We ran DFT (PBE) on Co2 Nb1 (space group P6422, hexagonal) (4.5 GPa) and found that its magnetic moment per atom is 0.11 Bohr magnetons per atom.
When O6 Sb1 Sn2 V1 (space group Amm2, orthorhombic) is calculated with r2SCAN meta-GGA, the cell volume per atom is 16.9 Å3/atom.
When GdScTe2 (space group R-3m) (-1.6% uniaxial strain along [1-100]) is calculated with r2SCAN meta-GGA, the computed E_g is 0.00 eV.
When Al1 Cl12 K4 Ta1 (space group R-3m, rhombohedral) is calculated with HSE06@PBE, the computed E_g is 2.85 eV.
When MnCl2 (space group C2/m) (+1% uniaxial strain along [100]) is calculated with rev-vdW-DF2, the magnetic moment per atom is 0.00 Bohr magnetons per atom.
When Ru1 Si2 Zr1 (space group P4/mmm, tetragonal) is calculated with PET-OMat-S (machine-learned potential), the cell volume per atom is 15.2 Å3/atom.
We ran DFT (PBEsol) on Cr1 Mo1 Si2 (space group P21, monoclinic) (biaxial ε_∥ = +1.6%, (100) plane) and found that its density of states N(E) averaged over approximately E_F ± 0.2 eV is 0.931 states/eV per atom, its strain-induced change in total energy is 9.087 meV atom⁻¹ and its direction-averaged in-plane stress σ_ip (positive for tension) is 6.577 GPa.
We ran DFT (PBE) on LiAgGeO3 (space group Pmm2) (+1% uniaxial strain along [001], other dimensions held) and found that its mean nearest-neighbour distance is 1.871 angstrom, its shortest Ag nearest-neighbour distance is 2.246 angstrom and its maximum first-shell bond length around silver is 2.509 angstrom.
When Co21 Ge6 In2 (space group Fm-3m, cubic) is calculated with DFT (PBE), the largest local magnetic moment (spin contribution) is 1.850 Bohr magnetons.
When unstrained Mg2SiO4 (forsterite, Pnma) is measured, the band gap is 8.8 eV. We ran HSE06@PBE on ringwoodite (magnesium orthosilicate) (-1% strain applied along the [001] axis) and found that its computed direct gap E_g,dir is 6.996 eV.
When AgSrAs (space group P42/mmc) is calculated with DFT (PBEsol), the lowest optical phonon frequency at Γ (imaginary shown as negative) is -73.11 1/cm.
We ran rev-vdW-DF2 on Al1 B1 N4 Sc2 (space group Cm, monoclinic) (at the lattice parameters of Ga2AlBN4) and found that its computed direct gap E_g,dir is 2.002 eV.
When ordered W0.5Mo0.5Se2 (space group P-6m2, hexagonal) (biaxial ε_∥ = +0.75%, (0001) plane) is calculated with PBE+D3(BJ), the cell volume per atom is 20.0 Å3/atom.
When ordered Cd0.2Mg0.8S (space group R3m, rhombohedral) is calculated with r2SCAN meta-GGA, the E_f is -1.48 eV atom⁻¹.
We ran DFT (PBE) on C3 Nb1 Ta2 (space group Immm, orthorhombic) (at the lattice parameters of Ta2VC3) and found that its computed E_g is 0.00 eV.
We ran DFT-LDA on Zr2Nb3N5 (space group P-6m2) and found that its mass density is 8.030 g cm⁻³, its mean nearest-neighbour distance is 2.216 angstrom, its unit-cell edge length a is 2.978 angstrom, its c-axis lattice parameter is 14.30 angstrom and its Zr-site bond length averaged over the 6 nearest neighbours is 2.275 angstrom.
We ran PW91 on cubic boron antimonide and found that its hole effective mass (harmonic mean over directions) is 0.206 mₑ.
When NbAg (space group Cmmm) (on the lattice of MoAg) is calculated with DFT (PBE), the density of states N(E) averaged over approximately E_F ± 0.2 eV is 0.696 states/eV per atom.
In experiments on LiRhGa2 (Fm-3m), the volume is 13.55 Å³/atom (diffraction). When full-Heusler LiRhGa2 is calculated with r2SCAN meta-GGA, the cell volume per atom is 13.5 Å3/atom.
When H4 K2 Pt1 (space group I4/mmm, tetragonal) (-0.8% strain applied along the [100] axis) is calculated with DFT (PBEsol) (remark: without LO-TO splitting), the ω_max(Γ) is 2060 1/cm.
We ran DFT (PBE) on RhHgPb4 (space group I422) (-0.75% uniaxial strain along [100]) and found that its cell volume per atom is 26.1 Å3/atom.
We ran DFT (PBEsol) on Sc1 Y1 (space group P-6m2, hexagonal) (biaxial ε_∥ = +2.4%, (0001) plane) (remark: without LO-TO splitting) and found that its ω_max(Γ) is 201 1/cm.
We ran r2SCAN meta-GGA on Ag1 As1 Ca1 (space group P63/mmc, hexagonal) (+1% strain applied along the [11-20] axis) and found that its strain-induced change in total energy is 0.709 meV atom⁻¹ and its stress along the uniaxial loading direction (positive for tension) is 1.008 GPa.
In the lab, unstrained Bi1 Sb1 Se2 Te1 (alloy, R-3m) shows a band gap of 0.16 eV (300 K, onset of infrared transmittance). We ran PBE+D3(BJ) on Bi1 Sb1 Se2 Te1 (space group C2/m, monoclinic) (-3% strain applied along the [001] axis) and found that its computed direct gap E_g,dir is 0.146 eV.